Calculations on WTeO₃Se₃ [Cmm2] (at 1 GPa) with DFT (LDA) yield a longest W bond length in the first coordination shell of 1.829 Å and a volume change of -3.106 %.

With r2SCAN+rVV10, we obtain for TaBiSe₄ [Cmmm] a DOS within ~0.2 eV of EF of 0.163 states/eV per atom.

With SCAN, we obtain for FeBi₂ScO₆ [R3] a magnetization M of 0.50 μB per atom.

With DFT-PBEsol, we obtain for LaScO3 [P3m1] a V/N of 13.6 Å3/atom. Experiment gives LaScO3 (Pnma) a volume of 13.31 Å³/atom (diffraction).